Computed values

When layered hexagonal AlN (10-10) (P6_3/mmc, #194) (8.6 Å thick) is calculated with MS2, the electron affinity χ is 2.68 eV. In experiments on AlN (phase not stated), the electron affinity is 1.9 eV (clean surface, approximate).

When a neutral arsenic-site vacancy (V_As) (next to 4 Ga) in trigonal Ga2AlAs3 (P3m1, #156) (24-atom supercell) is calculated with GGA-PBEsol, the mean outward NN displacement Δr around the defect is -0.190 Å and the largest host-atom relaxation distance is 0.593 Å.

When phosphorus at the sulfur position (P_S) (next to 2 Hf and 1 Ti) in monoclinic ordered Hf0.5Ti0.5SSe (Pm, #6) (substitution level 1/8) is calculated with rev-vdW-DF2, the density of electronic states g(E) within roughly 0.4 eV on either side of the Fermi level is 0.217 states/eV per atom.

We ran GGA-PBE on a neutral aluminum-on-sulfur antisite (Al_S) (next to 1 Al and 3 Ga) in triclinic GaAlS3 (P-1, #2) (pure-element reservoirs, 30-atom supercell) (remark: doubtful: it includes the strain energy of another functional's geometry) and found that its ΔE_f is 2.77 eV.

When a two-dimensional structure of monoclinic ordered Mo0.5W0.5Te2 (C2/m, #12) (N = 2 layers) is calculated with PBE0@PBE, the calculated smallest direct gap is 2.084 eV.

When a neutral aluminum-on-copper antisite (Al_Cu) in monoclinic AlCu (C2/m, #12) (36-atom supercell) is calculated with PBE+D3(BJ) (remark: doubtful), the density of electronic states g(E) within roughly 0.4 eV on either side of the Fermi level is 0.335 states/eV per atom.

When a two-dimensional structure of hexagonal TaSe2 (P6_3/mmc, #194) (1 layer thick) is calculated with PBE+D3(BJ), the formation energy from the elements is -0.68 eV per atom.

When magnesium at the titanium position (Mg_Ti) in tetragonal TiSb2 (I4/mcm, #140) (substitution level 1/8) is calculated with r²SCAN, the substitutional energy is 1.40 eV.

We ran GGA-PBEsol on neutral carbon in an interstitial position (C_i) in hexagonal Hf2S (P6_3/mmc, #194) (24-atom supercell) and found that its density of electronic states g(E) within roughly 0.4 eV on either side of the Fermi level is 0.401 states/eV per atom.

When rock-salt CdS (001) (Fm-3m, #225) (16.2 Å thick) is calculated with HSE06, the ionization potential (IP) is 5.58 eV. When CdS (P63mc) is measured, the ionisation energy is 7.21 eV.

When strontium at the barium position (Sr_Ba) in orthorhombic ordered Ba0.5Ca0.5TiO3 (Amm2, #38) (substitution level 1/4) is calculated with HSE06, the calculated width of the largest electronic gap close to E_F is 3.637 eV and the calculated occupied-unoccupied gap is 3.637 eV.

We ran GGA-PBEsol on a neutral silicon-on-germanium antisite (Si_Ge) (site 2 of 2) in monoclinic GeSi6 (Cm, #8) (42-atom supercell) (remark: doubtful: it relaxed to a cell whose proportions differ from the given one's by over 8%) and found that its calculated width of the largest electronic gap close to E_F is 0.418 eV and its calculated occupied-unoccupied gap is 0.418 eV.

When a (11-20)-oriented slab of AlBN2 (roughly 7 angstroms thick, using the ordered phase's crystallographic axes) is calculated with GGA-PBEsol, the electron affinity χ is 2.54 eV.

When nitrogen at the oxygen position (N_O) in ZnO (4.17% N doping) is calculated with GGA-PBEsol, the lattice parameter a is 3.228 Å, the unit-cell parameter c is 5.218 Å, the mean dopant–neighbour distance over the 4 closest atoms is 1.925 Å and the relative change in mean atomic volume is -0.070 %.

When a (11-20)-oriented slab of ZrWC2 (thickness: approx. 9 Å, indexing: ordered cell, substitution: V for outermost W) is calculated with GGA-PBE, the density of electronic states g(E) within roughly 0.2 eV on either side of the Fermi level is 0.356 states/eV per atom, the spin polarization near E_F is 28.57 % and the max. atomic spin moment m_s is 0.730 μB.

When a (100)-oriented slab of ordered Sr0.5Ca0.5TiO3 (roughly 8 Å in thickness, outermost O sites occupied by S) is calculated with PBE0+D3(BJ), the electron affinity χ is 5.03 eV.

When trigonal SiH (P-3m1, #164) is calculated with rev-vdW-DF2, the mean atomic volume is 16.2 Å^3/atom. As measured, it has a volume of 17.15 Å³/atom (diffraction).

When HfSi3O8 (Immm) is calculated with r²SCAN, the formation energy from the elements is -2.99 eV per atom.

We ran r²SCAN on orthorhombic NaCdSb (Pnma, #62) and found that its mean atomic volume is 26.9 Å^3/atom.

When arsenic at the sulfur position (As_S) (site 7 of 7) in trigonal ordered WS1.75Se0.25 (P3m1, #156) (substitution level 1/21) is calculated with LDA, the calculated width of the largest electronic gap close to E_F is 0.527 eV and the calculated occupied-unoccupied gap is 0.000 eV.

When tetragonal MgTaNbO6 (P-42_1m, #113) is calculated with HSE06, the calculated width of the largest electronic gap close to E_F is 3.820 eV and the calculated occupied-unoccupied gap is 3.820 eV.

We ran GGA-PBEsol on D019 Ni3Sn and found that its lattice parameter a is 5.227 Å, its unit-cell parameter c is 4.195 Å, its density ρ is 9.861 g/cc, its average nearest-neighbor distance is 2.532 Å and its shortest interatomic distance is 2.505 Å. When it is measured, a = 5.293, c = 4.249 Å (LT, Mg3Cd type, powder, X-ray diffraction).

We ran GGA-PBE on parkerite-type Pd3Bi2Se2 and found that its formation energy from the elements is -0.36 eV per atom.

When tetragonal ThTc2Si2 (I4/mmm, #139) (ε_biaxial = +1.6%, strain plane (001) in the ordered-cell basis) is calculated with BLYP, the density of electronic states g(E) within roughly 0.4 eV on either side of the Fermi level is 0.855 states/eV per atom.

When trigonal TlAlPAs (P3m1, #156) is calculated with r²SCAN, the lattice parameter a is 4.106 Å, the unit-cell parameter c is 6.842 Å, the density ρ is 5.606 g/cc, the average nearest-neighbor distance is 2.494 Å and the shortest interatomic distance is 2.452 Å.

We ran GGA-PBEsol on a sheet of ZrSnS2Te2 (remark: doubtful) and found that its workfunction is 5.38 eV.

When monoclinic ordered SnS0.5Te0.5 (010) (Cm, #8) (4.3 Å thick) is calculated with GGA-PBEsol, the electron affinity χ is 3.69 eV.

We ran GGA-PBE on tetragonal LiAgCl2 (110) (P4/mmm, #123) (8.0 Å thick) and found that its calculated smallest direct gap is 3.192 eV.

When pyrite-type PdAs2 (001) (12.0 Å thick) is calculated with r²SCAN, the density of electronic states g(E) within roughly 0.2 eV on either side of the Fermi level is 0.257 states/eV per atom.

When rhombohedral ordered In0.4Ga0.4Al0.2As (11-20) (R3m, #160) (4.1 Å thick) is calculated with AM05, the ionization potential (IP) is 5.15 eV.

We ran optB86b-vdW on S substituting for Se in KMo3Se3 (P63/m) (1 in 12) and found that its calculated occupied-unoccupied gap is 0.000 eV.

We ran LDA on cubic TaMnIrAl (110) (F-43m, #216) (6.4 Å thick) (remark: doubtful) and found that its density of electronic states g(E) within roughly 0.2 eV on either side of the Fermi level is 1.091 states/eV per atom.